Simulation summary

At the PBE level, monoclinic MgCdZn2O4 (C2, monoclinic) (C2 order) (remark: doubtful: it relaxed to a cell whose proportions differ from the given one's by over 8%) shows a formation energy of -1.61 eV per atom.
At the PET-OMat-S (machine-learned potential) level, monoclinic In2GaAlN4 (Pm, monoclinic) shows a lowest optical phonon at the zone centre (negative if imaginary) of 96.16 cm⁻¹.
At the PW91 level, rhombohedral Co3NiSi8 (R-3m, rhombohedral) shows a density of states within about 0.4 eV of the Fermi level of 0.278 states/eV per atom.
According to PBEsol, rhombohedral GaAlPSb (R3m, rhombohedral) has a density of 4.216 g/cm³, a mean distance to the nearest neighbour of 2.446 Å, a lattice constant a of 4.103 Å, a lattice constant c of 20.21 Å and a mean distance from the P site to its 4 nearest neighbours of 2.442 Å.
According to PET-OMat-S (machine-learned potential), HgSiNP (P3m1) has a bulk modulus of 87 GPa.
At the MACE-MPA-0+D3(BJ) (machine-learned potential) level, rhombohedral Y2PbTiO6 (R32, rhombohedral) shows a lowest optical phonon at the zone centre (negative if imaginary) of -306.2 cm⁻¹.
At the LDA level, monoclinic Zr3NbMo2N6 (Cm, monoclinic) shows a density of states within about 0.4 eV of the Fermi level of 0.269 states/eV per atom.
At the PET-OMat-S (machine-learned potential) level, cubic HfNiSi (F-43m, cubic) (remark: without LO-TO splitting) shows a highest zone-center phonon of 306 cm⁻¹.
According to PBE+D3, Ag2S (Fm-3m) has a volume of 19.5 Å³ per atom. When Ag2S (P21/c) is measured, the volume is 18.90 Å³/atom (diffraction).
At the PBEsol level, orthorhombic FeB (Pnma, orthorhombic) (-1.5% uniaxial strain along [100]) shows a density of states within about 0.2 eV of the Fermi level of 0.817 states/eV per atom, a spin polarisation near the Fermi level of -78.87 %, a largest spin moment on one atom of 1.140 μB, an energy relative to the unstrained cell of 1.153 meV/atom and a uniaxial stress, positive in tension of -3.053 GPa. In the lab, unstrained FeB (Pnma) shows an ordered moment of 1.1 μB (for Fe, 4 K, magnetisation).
At the r2SCAN level, orthorhombic BaCaTi2O6 (Amm2, orthorhombic) (-1.5% biaxial strain in the (001) plane, other dimensions held) shows an electron effective mass of 0.66 electron masses.
At the PBE+D3(BJ) level, trigonal Sn2Se3Te (P3m1, trigonal) (on the lattice of Mo2Se3Te) shows a computed band gap of 0.00 eV.
At the r2SCAN level, tetragonal Pb2HfSnO6 (I4mm, tetragonal) (remark: doubtful: it includes the strain energy of another functional's geometry) shows an energy relative to the Pmm2 order of -10.25 meV/atom.
According to PBEsol, Sn5Ge3Si2 (Cm) (remark: doubtful) has a density of states within about 0.2 eV of the Fermi level of 0.052 states/eV per atom.
At the PBE level, CaF2-type NiSi2 (-2% uniaxial strain along [001]) shows a density of states within about 0.2 eV of the Fermi level of 0.293 states/eV per atom and a mean Fermi velocity of 6.524 10⁵ m/s.
At the PBE+U level, KFeSe2O8 (P321) shows a volume of 16.6 Å³ per atom.
At the LAK level, tetragonal LuYAl2O6 (P4/mmm, tetragonal) (at 3 GPa) shows a computed band gap of 3.60 eV.
According to PBE, orthorhombic MgCuO2 (Amm2, orthorhombic) has a density of 4.450 g/cm³, a mean distance to the nearest neighbour of 2.006 Å, a lattice constant a of 4.121 Å, a lattice constant b of 3.695 Å, a lattice constant c of 5.873 Å and a mean distance from the Cu site to its 4 nearest neighbours of 2.013 Å.
According to HSE06@PBE, cubic Cs2KInI6 (Fm-3m, cubic) has a computed smallest direct gap of 2.142 eV.
At the r²SCAN+rVV10 level, rhombohedral LiAlPI (R3m, rhombohedral) (remark: doubtful) shows a density of states within about 0.2 eV of the Fermi level of 0.064 states/eV per atom.
According to PBEsol, tetragonal HfNb2N3 (I4/mmm, tetragonal) (-1% uniaxial strain along [001]) has a volume of 10.8 Å³ per atom.
At the GLLB-SC level, monoclinic Ga3AlO6 (Cm, monoclinic) shows an electron effective mass of 0.32 electron masses.
According to PBEsol, tetragonal Ni2Ga2N (P4/mmm, tetragonal) has a lowest optical phonon at the zone centre (negative if imaginary) of -246.9 cm⁻¹.
According to WC, orthorhombic Ba2FeNbO6 (Pmm2, orthorhombic) has a magnetic moment of 0.42 μB per atom.
According to r2SCAN, trigonal VFeC (P3m1, trigonal) has a magnetic moment of 0.71 μB per atom.
At the PET-OMat-S (machine-learned potential) level, Sc2Y2AlN5 (I4mm) shows a volume of 12.5 Å³ per atom.
According to PBE, tetragonal Co2Cu3Al5 (P4/mmm, tetragonal) (on the lattice of Pt2Cu3Al5) has a magnetic moment of 0.12 μB per atom.
At the PET-MAD-S 1.6 (machine-learned potential) level, tetragonal Ca3PbF8 (P4/mmm, tetragonal) (+5.4% shear strain between [110] and [001]) shows an energy relative to the unstrained cell of 3.999 meV/atom and a shear stress of 1.616 GPa.
At the SevenNet-0 (machine-learned potential) level, trigonal Ru3Co2Ni (P-3m1, trigonal) shows a volume of 12.1 Å³ per atom.
At the AM05 level, ReO3-type WO3 shows a bulk modulus of 246 GPa. Experiment gives WO3 (P21/c) a bulk modulus of 27 GPa.
According to PET-OMAD-S (machine-learned potential), monoclinic RbTaO3 (C2/m, monoclinic) (+3.6% uniaxial strain along [010], other dimensions held) has an energy relative to the unstrained cell of 9.725 meV/atom and a uniaxial stress, positive in tension of 5.226 GPa.
At the optB88-vdW level, TiN (+0.75% biaxial strain in the (001) plane) (remark: without LO-TO splitting) shows a highest zone-center phonon of 516 cm⁻¹.